Crystal  Space group  System  Functional  Remark  Result  expt.
Mg2GeO4  P-3m1  -  GGA-PBEsol  -  hole effective mass (harmonic mean over directions) 5.628 mₑ; isotropic shear modulus μ (Hill approximation) 63.75 GPa; VRH Young's modulus 161.4 GPa; elastic stiffness constant C11 173.6 GPa; elastic stiffness constant C12 72.97 GPa; elastic stiffness constant C13 61.92 GPa  Mg2GeO4 (spinel, Fd-3m): shear modulus = 110 GPa (single crystal, 298 K)
Mg2O7Sb2  C2/m, no. 12  -  MACE-MPA-0 (machine-learned potential)  -  E_form -1.98 eV atom⁻¹  -
Se4SnZr  P2/m, no. 10  -  DFT-LDA  -  E_form -0.79 eV atom⁻¹  -
Be3Se4Sn3Te2  P3m1, no. 156  -  HSE  -  average electron effective mass 0.53 mₑ  -
příbramite (CuSbSe2)  Pnma  -  r²SCAN  -  mean atomic volume 24.0 Å³ per atom  -
AsLaPt  I4_1md, no. 109  +3% (110) biaxial strain  HSE03  -  computed band gap 0.00 eV  -
OTa6  C2/m, no. 12  +2.4% biaxial (001) strain at constant perpendicular cell length  GGA-PBEsol  -  computed band gap 0.00 eV  -
MgHfN2  R-3m  -1% uniaxial strain along [0001]  GGA-PBEsol  -  computed band gap 1.24 eV  -
ordered In0.5Ga0.5BN2  I-42m, no. 121  under an applied pressure of 3 GPa  HSE  -  computed E_g^dir 3.367 eV  -
orthorhombic tridymite (O2Si)  C222_1, no. 20  -1% (100) biaxial strain  AM05  -  computed E_g^dir 5.886 eV  unstrained O2Si (P42/mnm): optical gap = 8.75 eV (single crystal, 290 K, optical absorption threshold)
ordered GaP0.125As0.375Sb0.5  R3m, no. 160  -  DFT-LDA  doubtful: it includes the strain energy of another functional's geometry  E_form -0.20 eV atom⁻¹  -
NaAg2ScCl6  R-3  +2% uniaxial strain along [1-100], other dimensions held  r²SCAN  -  mean NN distance 2.559 Å; shortest Sc–X distance (X in the first shell) 2.504 Å; longest Sc–neighbour distance in the first coordination sphere 2.507 Å  -
Ca4La2AlInO2  I4/mmm  -  LDA (VWN)  -  electronic DOS in a window of about ±0.2 eV centered on the Fermi energy 0.282 states/eV per atom  -
Cs3H2Br  P-3m1  -  r²SCAN  -  mean atomic volume 37.9 Å³ per atom  -
AlNiTi  P6_3/mmc, no. 194  -  HISS  -  min. optical phonon freq. at Γ (imag. as negative) -40.60 cm^-1  -
Hg2SnSiAs4  I-4  +2% biaxial strain in the (001) plane, other dimensions held  PET-MAD-S 1.6 (machine-learned potential)  without LO-TO splitting  highest phonon wavenumber at q = 0 (without LO–TO splitting) 340 cm^-1  -
CaCoGaLa  F-43m, no. 216  -  PET-OMat-S (machine-learned potential)  not the ground state  min. optical phonon freq. at Γ (imag. as negative) 69.44 cm^-1  -
Ru2SbTa  P4/mmm, no. 123  in the HfRu2Sb lattice  MN15-L  -  electronic DOS in a window of about ±0.2 eV centered on the Fermi energy 1.072 states/eV per atom; mean magnitude of the group velocity on the Fermi surface 3.237 10⁵ m/s  -
Mg3O2Se  Cmc2_1, no. 36  -  r2SCAN-L  -  mean atomic volume 15.1 Å³ per atom  -
GeNi6Si2  P-62m, no. 189  -  GGA-PBEsol  -  mean atomic volume 11.0 Å³ per atom  -
ilmenite NaNbO3  -  +2% (0001) biaxial strain  r²SCAN  -  strain along the (0001) plane normal -1.191 %  -
ordered Ta5Mo0.5W0.5  C2/m, no. 12  +1.5% biaxial (001) strain at constant perpendicular cell length  HSE  -  electronic DOS in a window of about ±0.4 eV centered on the Fermi energy 0.911 states/eV per atom; E(ε) − E(0) 10.78 meV atom⁻¹; average in-plane stress (tensile positive) 6.265 GPa  -
AgCoCu3  R3m, no. 160  -  r²SCAN  -  net magnetic moment μ 0.37 μ_B/atom  -
CuSiSr  P-6m2, no. 187  in the SrGaSi lattice  HSE  -  electronic DOS in a window of about ±0.2 eV centered on the Fermi energy 0.500 states/eV per atom; mean magnitude of the group velocity on the Fermi surface 5.812 10⁵ m/s  -